Calculated properties

formula, space group, system, functional, remark, result, expt.
rhombohedral Li9P2N, #166, "biaxial ε∥ = -1.5%, (10-10) plane", GLLB-SC, -, calculated min. direct gap 2.981 eV, -
beta-HGaO2, #31, -, DFT-PBE, -, mean atomic volume 8.2 Å³ per atom, "HGaO2 (Pnma): volume 8.21 Å³/atom (303 K, diffraction)"
B2 CoFe, #221, -, WC, -, net magnetic moment μ 2.26 μB per atom, saturation moment per atom 2.4 μB (nearly complete atomic order)
lead zinc selenide PbZnSe2, -, "freestanding sheet, biaxial in-plane strain ε = +1.5%", DFT (LDA), -, min. optical phonon freq. at Γ (imag. as negative) 23.88 cm-1, -
rutile GeO2, -, -2% [100] uniaxial strain, DFT-PBEsol, -, calculated bandgap 1.66 eV, "unstrained GeO2 (rutile, P42/mnm): band gap 4.68 eV"
Sb8Se3Te, P3m1, -1.2% biaxial strain in the (0001) plane, PET-OMat-S (machine-learned potential), -, mean atomic volume 29.5 Å³ per atom, -
CdCuO2, P4/nmm, -, r²SCAN+rVV10, -, formation energy -0.68 eV atom⁻¹, -
HfNbV2O8, P2/m, +3% biaxial strain in the (001) plane, DFT (LDA), -, net magnetic moment μ 0.25 μB per atom, -
zinc-blende HfC, -, -, DFT-PBE, -, formation energy -0.37 eV atom⁻¹, HfC (Fm-3m): formation enthalpy -209.6 kJ/mol
tetragonal barium lead tin oxide BaPbSn2O6, #123, -, DFT (r2SCAN), -, crystal density 8.146 g/cm3; ⟨dNN⟩ 2.216 angstrom; length of lattice vector a 4.105 angstrom; length of lattice vector c 8.201 angstrom; average distance from the Pb site to its 12 nearest neighbors 2.890 angstrom, -
monoclinic potassium barium tin oxide K2BaSnO4, #12, "biaxial ε∥ = +3.6%, (100) plane", SevenNet-l3i5+D3(BJ) (machine-learned potential), -, mean atomic volume 18.4 Å³ per atom, -
orthorhombic ordered Hf0.5Zr0.5SiO4, #21, -, DFT-PBE, doubtful, directional harmonic mean hole mass ⟨1/mh*⟩⁻¹ 4.887 m₀, -
B2 TaMo, -, same cell size and shape as WMo, DFT-PBE, -, bulk modulus 286 GPa, -
BaZnVO4, I4mm, -, DFT (LDA), -, mean atomic volume 13.4 Å³ per atom, -
HfTi3O8, Pm, -2% biaxial strain in the (001) plane, GFN1-xTB (tight binding), doubtful: it relaxed to a cell whose proportions differ from the given one's by over 8%, average electron effective mass 3.01 m₀, -
monoclinic Hf2S3O, #4, "biaxial ε∥ = -2.4%, (100) plane", PET-MAD-S 1.6 (machine-learned potential), -, mean atomic volume 18.3 Å³ per atom, -
cubic ordered Ba0.5Sr0.5HfO3, #225, -, DFT-PBEsol, doubtful, formation energy -3.40 eV atom⁻¹, -
tetragonal Pb3C2Ge, #119, -, revTPSS, doubtful: it includes the strain energy of another functional's geometry, formation energy 1.17 eV atom⁻¹, -
rhombohedral ordered AlP0.4As0.6, #160, -, r²SCAN+rVV10, -, average electron effective mass 0.32 m₀, -
wurtzite GaP, P63mc, +2% biaxial strain in the (10-10) plane, GFN1-xTB (tight binding), -, min. optical phonon freq. at Γ (imag. as negative) 73.92 cm-1, -
trigonal ordered TaW0.5Mo0.5Se4, #156, "biaxial ε∥ = +1.5%, (0001) plane", PBE+D3(BJ), doubtful, electronic DOS in a window of about ±0.4 eV centered on the Fermi energy 0.351 states/eV per atom, -
lithium-intercalated graphite (LiC6), -, "biaxial ε∥ = +3%, (0001) plane", DFT-PBE, -, electronic DOS in a window of about ±0.2 eV centered on the Fermi energy 0.174 states/eV per atom; strain-induced change in total energy 46.23 meV/atom; mean in-plane normal stress in the tension-positive convention 27.40 GPa, -
monoclinic intermetallic W2Mo5, #12, -1% [001] uniaxial strain, DFT (LDA), -, electronic DOS in a window of about ±0.2 eV centered on the Fermi energy 0.572 states/eV per atom, -
monoclinic HfZrCN, #10, -1% [001] uniaxial strain, DFT-PBEsol, -, mean atomic volume 12.0 Å³ per atom, -